Computed values

vacancy-ordered double perovskite Cs2WCl6 (space group Fm-3m, cubic) by PET-MAD-S 1.6 (machine-learned potential) => Hill shear modulus 7.68 GPa, Young's modulus E in the Hill approximation 19.22 GPa, c11 20.13 GPa, c12 9.27 GPa, c44 9.69 GPa, Poisson's ratio (Voigt–Reuss–Hill average) 0.252
geikielite (MgTiO3) by PET-MAD-S 1.6 (machine-learned potential) => Hill shear modulus 91.74 GPa, Young's modulus E in the Hill approximation 232.6 GPa, c11 320.9 GPa, c12 131.7 GPa, c13 83.64 GPa, c33 275.8 GPa
In2PSb (space group P-4m2) by DFT-PBEsol (remark: doubtful) => Hill shear modulus 21.90 GPa, Young's modulus E in the Hill approximation 57.70 GPa, c11 81.67 GPa, c12 35.25 GPa, c13 41.30 GPa, c33 75.52 GPa
GaAlAsSb (space group P3m1, trigonal) by PBE+D3 => Hill shear modulus 33.95 GPa, Young's modulus E in the Hill approximation 85.31 GPa, c11 109.7 GPa, c12 38.97 GPa, c13 25.28 GPa
Be3ZnS3Se (space group R3m) by PET-OMat-S (machine-learned potential) => Hill shear modulus 51.09 GPa, Young's modulus E in the Hill approximation 126.1 GPa, c11 148.3 GPa, c12 43.66 GPa, c13 37.08 GPa, c33 181.4 GPa
Ca2ZrTiO6 (space group P4/mmm), on the lattice of Pb2ZrTiO6 by r2SCAN+rVV10 => Hill shear modulus 92.12 GPa, Young's modulus E in the Hill approximation 229.5 GPa, c11 271.4 GPa, c12 110.8 GPa, c13 73.52 GPa
CdHg2Se3 (space group P3m1, trigonal) by Stillinger-Weber (force field) => Hill shear modulus 22.50 GPa, Young's modulus E in the Hill approximation 59.03 GPa, c11 85.13 GPa, c12 37.19 GPa, c13 34.50 GPa, c33 87.90 GPa
Zr2VNb2N5 (space group R3m, rhombohedral) by PET-OMAD-S (machine-learned potential) => Hill shear modulus 121.7 GPa, Young's modulus E in the Hill approximation 315.6 GPa, c11 403.4 GPa, c12 171.4 GPa, c13 202.3 GPa, c33 371.0 GPa
WO3 (space group Pm-3m, cubic) by WC => Hill shear modulus 131.3 GPa, Young's modulus E in the Hill approximation 334.1 GPa, c11 642.1 GPa, c12 46.05 GPa, c44 70.23 GPa
CoZn2O3 (space group Cm, monoclinic) by SevenNet-l3i5 (machine-learned potential) => Hill shear modulus 29.44 GPa, Young's modulus E in the Hill approximation 81.52 GPa, Poisson's ratio (Voigt–Reuss–Hill average) 0.385, polycrystalline P-wave velocity 5.442 km/s, polycrystalline shear wave velocity 2.356 km/s, ΘD (elastic) 342.3 K
Pb8SeTe7 (space group C2/m) by GFN1-xTB (tight binding) => Hill shear modulus 47.94 GPa, Young's modulus E in the Hill approximation 122.9 GPa, Poisson's ratio (Voigt–Reuss–Hill average) 0.282, polycrystalline P-wave velocity 4.134 km/s, polycrystalline shear wave velocity 2.277 km/s, ΘD (elastic) 244.5 K
open-framework Si (Si24) by DFT-r2SCAN => Hill shear modulus 52.37 GPa, Young's modulus E in the Hill approximation 130.2 GPa, Poisson's ratio (Voigt–Reuss–Hill average) 0.243, empirically estimated Vickers hardness 7.908 GPa, polycrystalline P-wave velocity 8.473 km/s; vs experiment: Si (Fd-3m): shear modulus 68.9 GPa, Young's modulus 160 GPa (298 K), Vickers hardness 12 GPa, longitudinal speed of sound 8430 m/s, or 8.43 km/s; Si (cubic, Fd-3m): Poisson's ratio 0.28
antiperovskite Ca3SnO by MACE-MPA-0 (machine-learned potential) => Hill shear modulus 44.41 GPa, Young's modulus E in the Hill approximation 107.2 GPa, c11 105.8 GPa, c12 38.38 GPa, c44 53.41 GPa, Poisson's ratio (Voigt–Reuss–Hill average) 0.206
Al2PAs (space group R3m, rhombohedral) by DFT-PBEsol => Hill shear modulus 42.53 GPa, Young's modulus E in the Hill approximation 108.2 GPa, c11 144.3 GPa, c12 51.23 GPa, c13 42.17 GPa
HfTi3TaN5 (space group R3m, rhombohedral) by SevenNet-l3i5 (machine-learned potential) => Hill shear modulus 106.5 GPa, Young's modulus E in the Hill approximation 282.0 GPa, c11 398.1 GPa, c12 186.7 GPa, c13 215.6 GPa, c33 383.0 GPa
RuCuAl2 (space group Amm2, orthorhombic) by PET-OMat-S (machine-learned potential) => Hill shear modulus 77.45 GPa, Young's modulus E in the Hill approximation 198.6 GPa
Ca3CSe (space group Pm-3m, cubic) by PET-OMat-S (machine-learned potential) => Hill shear modulus 42.22 GPa, Young's modulus E in the Hill approximation 98.46 GPa, c11 123.4 GPa, c12 12.03 GPa, c44 35.05 GPa, Poisson's ratio (Voigt–Reuss–Hill average) 0.166
La2ScAlO6 (space group Pm, monoclinic) by PET-OMat-S (machine-learned potential) => Hill shear modulus 40.52 GPa, Young's modulus E in the Hill approximation 105.5 GPa, Poisson's ratio (Voigt–Reuss–Hill average) 0.302, polycrystalline P-wave velocity 5.472 km/s, polycrystalline shear wave velocity 2.915 km/s, ΘD (elastic) 388.7 K
cubic InN by PBEsol+D3(BJ) => Hill shear modulus 51.46 GPa, Young's modulus E in the Hill approximation 138.0 GPa, c11 180.1 GPa, c12 127.4 GPa, c44 80.37 GPa, Poisson's ratio (Voigt–Reuss–Hill average) 0.341
In3PAs2 (space group I-4m2, tetragonal) by GFN1-xTB (tight binding) => Hill shear modulus 16.87 GPa, Young's modulus E in the Hill approximation 46.09 GPa, c11 84.07 GPa, c12 37.90 GPa, c13 49.69 GPa, c33 73.06 GPa
FePd (space group Pm-3m) by EAM (force field) (remark: not the ground state) => Hill shear modulus 42.67 GPa, Young's modulus E in the Hill approximation 118.2 GPa, c11 186.7 GPa, c12 162.0 GPa, c44 91.29 GPa, Poisson's ratio (Voigt–Reuss–Hill average) 0.384
PtAl7 (space group R-3m, rhombohedral) by PET-OMat-S (machine-learned potential) => Hill shear modulus 21.72 GPa, Young's modulus E in the Hill approximation 60.00 GPa, c11 103.9 GPa, c12 65.83 GPa, c13 73.23 GPa, c33 136.7 GPa
ZrMoN2 (space group P-6m2, hexagonal) by MACE-MPA-0 (machine-learned potential) => Hill shear modulus 55.10 GPa, Young's modulus E in the Hill approximation 154.8 GPa, c11 340.3 GPa, c12 205.7 GPa, c13 235.6 GPa, c33 413.6 GPa
PbNbO3 (space group Pm-3m) by SevenNet-l3i5 (machine-learned potential) => Hill shear modulus 61.86 GPa, Young's modulus E in the Hill approximation 165.0 GPa, c11 302.4 GPa, c12 96.93 GPa, c44 43.50 GPa, Poisson's ratio (Voigt–Reuss–Hill average) 0.334
In3As2Sb (space group Cm, monoclinic), Cm order with 50% unlike pairs by PET-OMAD-S (machine-learned potential) => Hill shear modulus 22.70 GPa, Young's modulus E in the Hill approximation 58.89 GPa, Poisson's ratio (Voigt–Reuss–Hill average) 0.297, empirically estimated Vickers hardness 3.427 GPa, polycrystalline P-wave velocity 3.738 km/s, polycrystalline shear wave velocity 2.007 km/s
Ga2AlSb3 (space group I-4m2, tetragonal) by DFT-PBEsol => Hill shear modulus 30.39 GPa, Young's modulus E in the Hill approximation 76.44 GPa, c11 98.11 GPa, c12 20.88 GPa, c13 38.35 GPa
Al4PAs3 (space group I-42m, tetragonal) by PET-OMAD-S (machine-learned potential) => Hill shear modulus 37.26 GPa, Young's modulus E in the Hill approximation 95.10 GPa, c11 103.8 GPa, c12 54.32 GPa, c13 54.40 GPa, c33 103.6 GPa
InGa2AlO6 (space group R3, rhombohedral) by SevenNet-l3i5 (machine-learned potential) => Hill shear modulus 81.28 GPa, Young's modulus E in the Hill approximation 213.0 GPa, c11 332.6 GPa, c12 153.7 GPa, c13 107.3 GPa, c33 294.1 GPa
FeAu2Ni (space group P4/mmm, tetragonal) by EAM (force field) (remark: not the ground state) => Hill shear modulus 40.12 GPa, Young's modulus E in the Hill approximation 110.4 GPa, c11 198.6 GPa, c12 134.0 GPa, c13 135.7 GPa, c33 149.5 GPa
Ga4AsSb3 (space group P-43m, cubic) by PET-MAD-S 1.6 (machine-learned potential) => Hill shear modulus 31.70 GPa, Young's modulus E in the Hill approximation 79.13 GPa, c11 81.04 GPa, c12 37.97 GPa, c44 41.09 GPa
TlInN2 (space group Cm, monoclinic) by DFT (LDA) (remark: doubtful) => Hill shear modulus 46.21 GPa, Young's modulus E in the Hill approximation 123.7 GPa, Poisson's ratio (Voigt–Reuss–Hill average) 0.338, polycrystalline P-wave velocity 4.608 km/s, polycrystalline shear wave velocity 2.280 km/s, ΘD (elastic) 301.1 K
Na2V3Cl8 (space group R-3m, rhombohedral) by SevenNet-0 (machine-learned potential) (remark: not the ground state) => Hill shear modulus 7.35 GPa, Young's modulus E in the Hill approximation 19.84 GPa, c11 36.57 GPa, c12 17.96 GPa, c13 13.22 GPa, c33 36.50 GPa